DFT results

[GGA-PBEsol] bronze-phase titanium(IV) oxide(001) surface, 12.5-Å-thick slab (remark: doubtful: the k-points may have missed a band edge, or a crossing of bands): ionization potential (IP) = 6.97 eV; vs experiment: TiO2 (P42/mnm): ionisation energy 7.36 eV (single crystal, (001) face, photoelectron spectroscopy)
[PBE+D3(BJ)] NbWSe₄ (niobium tungsten selenide) (No. 12): mean interlayer spacing ⟨d⟩ = 6.298 Å
[BLYP] WTiSi₂ (tungsten titanium silicide) (No. 187), (010)-oriented surface, 8.9-Å-thick slab: average DOS within approximately ±0.2 eV of the Fermi level = 0.810 states/eV per atom
[MACE-MPA-0 (machine-learned potential)] ordered Sn₀.₅Ge₀.₅O₂ (No. 119): V/N = 12.6 Å³/atom
[GGA-PBEsol] GeSi₂C₂Sn (No. 156): formation energy per atom = 0.47 eV per atom
[r²SCAN] Ti₄NbC₂N₃ (No. 160), oxygen on the nitrogen site (site 1 of 3), with 16.7% oxygen: a = 3.058 Å, c = 37.36 Å, average distance from the dopant site to its 6 nearest neighbors = 2.232 Å, lattice volume change on a per-atom basis = 0.515 %
[GGA-PBE] ScNi₂Si₂ (scandium nickel silicide) (No. 139), cobalt on the nickel site, with 25% cobalt: average DOS within approximately ±0.4 eV of the Fermi level = 0.652 states/eV per atom, spin polarization near EF = 0.33 %, total magnetization of the cell = 0.910 Bohr magnetons, largest single-site spin moment (m_max) = 0.534 Bohr magnetons
[WC] ordered CuI₀.₂₅Cl₀.₇₅ (No. 215) (remark: doubtful: it includes the strain energy of another functional's geometry): CuI–CuCl mixing energy (F-43m endmembers as reference) = 17.31 meV atom⁻¹
[revTPSS] CdS (cadmium(II) sulfide) (No. 119), chlorine on the sulfur site, -0.5% biaxial strain in the (001) plane, 1/16 doping (remark: doubtful: it includes the strain energy of another functional's geometry): substitution energy = 0.50 eV
[GGA-PBEsol] Sn₂SiGeO₈ (No. 71): hole eff. mass (directional harmonic avg.) = 1.335 mₑ, shear modulus (VRH average) = 113.8 GPa, VRH Young's modulus = 292.0 GPa, highest Γ-point phonon frequency of the simulation cell = 800.4 cm⁻¹, SnGeO₄–SnSiO₄ mixing energy (Cmmm endmembers as reference) = 2.639 meV atom⁻¹
[r²SCAN] BaSrCd₄P₄ (barium strontium cadmium phosphide) (No. 12): V/N = 24.9 Å³/atom
[GGA-PBEsol] 4H-SiC (P63mc), N substituting for C (site 2 of 2), 1 in 16 (remark: doubtful): total magnetization of the cell = 0.183 Bohr magnetons, largest single-site spin moment (m_max) = 0.011 Bohr magnetons
[GGA-PBEsol] Pb2ZrTiO6 (Pmm2), Bi substituting for Pb, 25% Bi: total magnetization of the cell = 0.954 Bohr magnetons, largest single-site spin moment (m_max) = 0.379 Bohr magnetons
[GGA-PBE] Ni₂Ge₃ (nickel germanide) (No. 164): formation energy per atom = -0.08 eV per atom
[HSEsol] PbO (plumbous oxide), 2D sheet: computed band-gap energy = 3.38 eV
[PBE+D3(BJ)] WSTe (No. 8), 2D sheet, 2L: energy of cleavage = 0.54 J m-2
[GGA-PBE] Ni₂B (dinickel boride) (No. 140), (101)-oriented surface, 6.5-Å-thick slab: surface energy γ = 2.24 J m-2
[r²SCAN] δ-TaNi₃(001) surface, 9.0-Å-thick slab: surface energy γ = 2.78 J m-2
[LDA] rutile VO2 (P42/mnm), (100) surface, 4.5 Å film: magnetic moment = 0.33 Bohr magnetons per atom
[HSE] YScInN₃ (yttrium scandium indium nitride) (No. 156), neutral scandium vacancy (site 2 of 2), periodic cell with 36 atoms (remark: doubtful): total magnetization of the cell = 3 Bohr magnetons
[GGA-PBEsol] CdH₂ (cadmium hydride) (No. 225), (111)-oriented surface, 14.6-Å-thick slab (remark: doubtful: it includes the strain energy of another functional's geometry): surface energy γ = -0.15 J m-2
[GGA-PBE] TaWO4 (Cmmm): average DOS within approximately ±0.2 eV of the Fermi level = 0.425 states/eV per atom
[GGA-PBEsol] hcp yttrium(10-10) surface (No. 194), 9.3-Å-thick slab: E_vac − EF = 3.37 eV; vs experiment: Y (P63/mmc): work function 3.1 eV (photoelectric measurement)
[PBE+rVV10L+U] CrSBr (Pmmn), sheet, 2 layers: largest single-site spin moment (m_max) = 3.094 Bohr magnetons
[r²SCAN] GaAlPAs (Pmm2), Zn substituting for Ga, 1 in 8: substitution energy = 0.98 eV
[r²SCAN] AgMg2GaS4 (Pmn21): a = 8.074 Å, lattice constant b = 6.757 Å, c = 6.485 Å, density ρ = 3.327 g/cm3, average nearest-neighbor distance ⟨dNN⟩ = 2.353 Å, mean S–neighbor distance (4 nearest neighbors) = 2.436 Å
[GGA-PBEsol] PtS₂ (platinum disulphide) (No. 164), 2D sheet, 2L (remark: doubtful: it includes the strain energy of another functional's geometry): energy of cleavage = 0.10 J m-2
[GGA-PBEsol] intermetallic Au₃CuIn₂(110) surface (No. 99), 7.5-Å-thick slab: average nearest-neighbor distance ⟨dNN⟩ = 2.764 Å, geometric slab thickness excluding atomic radii = 5.350 Å, min. internuclear distance = 2.676 Å
[PBE+D3] In2AlGaP2As2 (C2) (remark: doubtful: it includes the strain energy of another functional's geometry): InGaPAs–InAlPAs mixing energy (I212121 endmembers as reference) = 1.324 meV atom⁻¹
[r2SCANh] TlVO₃ (thallium(I) metavanadate) (No. 57), (010)-oriented surface, 11.0-Å-thick slab: computed minimum direct band gap = 3.724 eV
[GGA-PBEsol] Cd2AsP3 (C2), neutral Cu interstitial, 24-atom cell: greatest distance moved by any host atom = 2.596 Å
[r²SCAN] WSSe (No. 164), 2D sheet, 3L (remark: doubtful): electron affinity = 3.61 eV